Computed values

B2 CoTi (Pm-3m) by RPBE → formation energy -0.4 eV/atom [observed: formation enthalpy -82.6 kJ/mol (298 K, direct synthesis calorimetry)]
Sn2SiO2 (I-4m2) by PBE+D3(BJ) → formation energy -0.4 eV/atom
Ta3Te2Se (P-6m2) by WC (remark: doubtful: it includes the strain energy of another functional's geometry) → formation energy 0.0 eV/atom
Ga3As2Bi (I-4m2) by PBE → formation energy -0.2 eV/atom
Y2Sc2GaN5 (R3m) by PBEsol → formation energy -1.6 eV/atom
ordered SrAgSi0.5Ge0.5 (Pmm2) by PBE (remark: doubtful: it includes the strain energy of another functional's geometry) → formation energy -0.4 eV/atom
Ga2Al2N3P (Cm) by MACE-MPA-0 (machine-learned potential) → formation energy -0.6 eV/atom
CaCl2-type platinum dioxide by r2SCAN → formation energy -0.6 eV/atom [observed: PtO2 (phase not stated): formation enthalpy -134 kJ/mol (298 K)]